DFT results

We ran PBEsol on a Ni7In3(0 1 0) slab (space group C2/m) (film thickness 3.8 Å) (remark: doubtful: the average over energy may be far from the value at the Fermi level itself, and can even change the other way) and found that its density of states within about 0.2 eV of the Fermi energy is 1.323 states/eV per atom. We ran PBEsol+D3(BJ) on MgZn4SeS4 (space group Cm) and found that its hole eff. mass (directional harmonic avg.) is 0.417 m_e. When a neutral Si vacancy (VSi) (next to 2 Ge and 2 Si) in SnGeSi4 (space group I-4m2) (relative to the pure elements, supercell of 30 atoms) is calculated with LDA (remark: doubtful: it includes the strain energy of another functional's geometry), the defect formation energy is 3.45 eV. We ran PET-MAD-S 1.6 (machine-learned potential) on Mg3Y3Hg3Tl2In (space group Imm2) and found that its formation energy is -0.42 eV per atom. We ran HSE06 on a Mg6In2N(1 1 1) slab (space group Fm-3m) (film thickness 15.3 Å) and found that its calculated energy gap is 0.00 eV. We ran r2SCAN+rVV10 on a neutral Ni-on-Sb antisite (NiSb) in Ni9SiSb2 (space group P4/mmm) (relative to the pure elements, supercell of 48 atoms) and found that its defect formation energy is 0.66 eV. We ran PBEsol on W on the Mn site (WMn) (next to 3 Hf, 6 Mn and 3 Ti) in HfTi2Mn8Zn (space group P3m1) (with 12.5% tungsten) and found that its density of states within about 0.4 eV of the Fermi energy is 1.092 states/eV per atom. When Ti4PtZn (space group P4/mmm) is calculated with r2SCAN+SOC, the calculated energy gap is 0.00 eV. We ran r2SCAN on In on the Al site (InAl) (next to 6 Al, 2 Cu, 4 Ni and 2 Pt) in PtNi2Cu3Al6 (space group I4mm) (with 8.33% indium) and found that its density of states within about 0.4 eV of the Fermi energy is 0.236 states/eV per atom. We ran HSE06 on a Sr2ZnGa2(0 1 0) slab (space group C2/m) (film thickness 7.1 Å) and found that its work function is 3.31 eV. We ran PBEsol on Sc3Ir2Cu (space group P4/mmm) and found that its formation energy is -0.77 eV per atom. When PtCu3 (space group Pm-3m) is calculated with r2SCAN (remark: doubtful), the average vF is 5.614 10⁵ m/s. We ran r2SCAN on a neutral Hf-on-In antisite in HfNbIn (space group I4mm) (27-atom cell) (remark: doubtful: the result may have an error that comes from the set-up or the analysis) and found that its mean outward displacement of first-shell atoms from the defect site is -0.018 Å. We ran r2SCAN on a neutral P vacancy (5-fold site) in Y2Ni4CuP3 (space group P-4m2) (40-atom cell) and found that its density of states within about 0.4 eV of the Fermi energy is 0.521 states/eV per atom. When ScHfZr2 (space group Pnma) is calculated with v2-sregTM, the density of states within about 0.4 eV of the Fermi energy is 1.011 states/eV per atom. We ran r2SCAN on a TaV2Ge6(0 0 1) slab (space group C222) (film thickness 13.2 Å) and found that its surface formation energy is 1.42 J/m2. We ran r2SCAN on a HfGeO4(1 0 0) slab (space group P-42_1m) (film thickness 4.6 Å) and found that its surface formation energy is 1.20 J/m2. We ran PET-MAD-S 1.6 (machine-learned potential) on a neutral Pt-on-Cu antisite (PtCu) (site 1 of 3) in Pt5Cu3 (space group P1) (Cu-rich case, periodic cell with 24 atoms) and found that its defect formation energy is 0.43 eV. We ran r2SCAN on Sc substituting for Hf in Hf3Zr3CoSb2 (space group P-62m) (16.7% Sc) and found that its density of states within about 0.4 eV of the Fermi energy is 0.813 states/eV per atom. When a neutral Ir-on-Sc antisite in Sc2HfIr9 (space group P4/mmm) (24-atom cell, from the pure elements) is calculated with GAM (remark: doubtful: it includes the strain energy of another functional's geometry), the defect formation energy is 1.39 eV. When a BaMg2AgZn(1 0 0) slab (space group I4mm) (film thickness 4.6 Å) is calculated with r2SCAN, the work function is 2.76 eV. When 3C-SiC is calculated with HSE12s, the calculated largest energy gap near the Fermi level is 2.254 eV and the calculated E_LUMO − E_HOMO is 2.254 eV. In experiments on it, the band gap is 2.3 eV. When a RhPt2Ni2Al5(1 1 0) slab (space group P4/mmm) (film thickness 8.3 Å) is calculated with PBEsol, the surface formation energy is 1.58 J/m2. When a (001)-cut slab of NiCuTe (about 12 Å thick, orientation given in the ordered crystal's axes, with silver in place of the outermost copper) is calculated with HSE06, the density of states within about 0.2 eV of the Fermi energy is 0.402 states/eV per atom. When Cs2NaAs (space group P6_3/mmc) is calculated with WC (remark: doubtful: it includes the strain energy of another functional's geometry), the formation energy is -0.35 eV per atom. We ran r2SCAN+D4 on a neutral S vacancy (site 1 of 2) in HgZn4S2Te3 (space group R3m) (40-atom cell, from the pure elements) and found that its defect formation energy is 4.04 eV. When SrZn2 (space group P6_3/mmc) is calculated with r2SCAN, the lattice parameter along the a axis is 5.876 Å, the c-axis lattice parameter is 8.916 Å, the volumetric mass density is 5.441 g/cc, the avg. NN distance rNN is 2.884 Å and the minimum nearest-neighbour distance is 2.694 Å. When a VNi(1 0 0) slab (space group P4/nmm) (film thickness 8.8 Å) is calculated with PBEsol, the density of states within about 0.2 eV of the Fermi energy is 1.282 states/eV per atom. We ran PBEsol on a Pd3Se(1 0 0) slab (space group Cmcm) (film thickness 3.8 Å) and found that its calculated energy gap is 0.00 eV. We ran BEEF-vdW on a CaCo2Sn2(1 0 1) slab (space group I4/mmm) (film thickness 7.8 Å) and found that its calculated energy gap is 0.00 eV. We ran PBEsol on Pb on the Mn site (PbMn) in NaCl-type MnN (sublattice concentration 1/16) (remark: not the ground state; doubtful) and found that its total spin moment ms of the cell is 41.76 μB. When Ca4NiS6 (space group R-3c) is calculated with HSE06, the formation energy is -1.59 eV per atom.